DFT results

Crystal; Symmetry; Theory; Remark; Calculated band gap Eg [eV]; lab value
CaSnN2; Pna21; G0W0 with spin-orbit coupling; -; 2.68; CaSnN2 (R-3m): band gap = 2.3 eV (UV-vis diffuse reflectance)
BeZnO2; I-42d, no. 122; DFT-HSE06; -; 4.61; -
Cd4SrO5; I4/m, no. 87; DFT-HSE06; -; 1.64; -
Ba3Mg3TeO14P2; P321, no. 150; DFT-HSE06; -; 5.55; -
MnSb2Se4; C2/m, no. 12; DFT-HSE06; -; 1.30; band gap = 0.31 eV (powder, infrared diffuse reflectance)
As4Se3; Pnma, no. 62; HSE06+D3; -; 1.74; -
AlBaBO4; Cm, no. 8; DFT-HSE06; -; 6.06; -
In3GaSb4; P-43m; HSEsol; -; 0.44; -
V4MnK2O12; P21/c, no. 14; r2SCAN+U; -; 1.65; -
antifluorite Rb2O; -; DFT-HSE06; -; 2.78; -
HfTi2N4; Cmcm; r2SCAN+rVV10; -; 0.00; -
Ba4ZrTi3O12; I4mm; DFT-HSE06; -; 3.54; -
ScBiS3; P21/m, no. 11; DFT-HSE06; -; 1.93; -
NiMgLa2O6; C2/m, no. 12; r2SCAN+U+rVV10; -; 1.65; -
Sr4Te3; R-3m, no. 166; DFT-r2SCAN; -; 0.00; -
Bi3Ba5F; Pnma, no. 62; DFT-HSE06; -; 1.32; -
NbMg2N2; P-3m1, no. 164; r2SCAN+rVV10; -; 0.00; -
CoSmO3; Pnma, no. 62; DFT-r2SCAN; 4f levels left out; 0.89; -
YPt2Al; Fm-3m; DFT-r2SCAN; -; 0.00; -
CsK2Sc(PO4)2; P-3m1; DFT-HSE06; -; 6.15; -
Au3AsSe4; Pmn21, no. 31; DFT-HSE06; -; 0.26; -
GaAuTe2; Ibam, no. 72; DFT-r2SCAN; -; 0.40; -
Ga2SrO4; P63, no. 173; DFT-r2SCAN; -; 3.72; Ga2SrO4 (phase not stated): optical gap = 4.7 eV (optical absorption)
AlBiTeCl4; I-4, no. 82; DFT-HSE06; -; 2.83; -